Computed values

- Au5Ag (space group Cmmm): HSE06 volume 18 Å³ per atom
- orthorhombic sodium platinum selenide Na2PtSe2 (space group Cmc21), uniaxial ε_[010] = +2.4%, ε⊥ = 0: evGW@r2SCAN theoretical band gap 2.3 eV
- orthorhombic ordered AlAs0.5Sb0.5 (space group C222): PET-OMat-S (machine-learned potential) shear modulus (Hill average) 33.70 GPa, Young's modulus (Hill average) 84.56 GPa, Poisson's ratio (Hill average) 0.255, Vickers hardness (empirical estimate) 5.088 GPa, longitudinal speed of sound in a polycrystal 5.123 km/s, transverse speed of sound in a polycrystal 2.939 km/s
- cubic intermetallic TiTaCr4 (space group F-43m), -1% (110) biaxial strain: r2SCAN lowest optical phonon at the zone centre (negative if imaginary) 178.3 cm⁻¹
- orthorhombic Sb4O4TeS (space group Cmmm): r2SCAN+rVV10 density of states within about 0.2 eV of the Fermi level 0.066 states/eV per atom
- tetragonal hafnium ruthenium cobalt phosphide HfRuCoP2 (space group I-4m2): PBEsol+DMFT theoretical band gap 0.0 eV
- Ca2SiO4 (space group Fddd): MS0 theoretical smallest direct gap 5.138 eV
- titanium nitride TiN, +1% (111) biaxial strain: PBEsol volume 9 Å³ per atom [experimental value: unstrained TiN (Fm-3m): volume = 9.49 Å³/atom (diffraction)]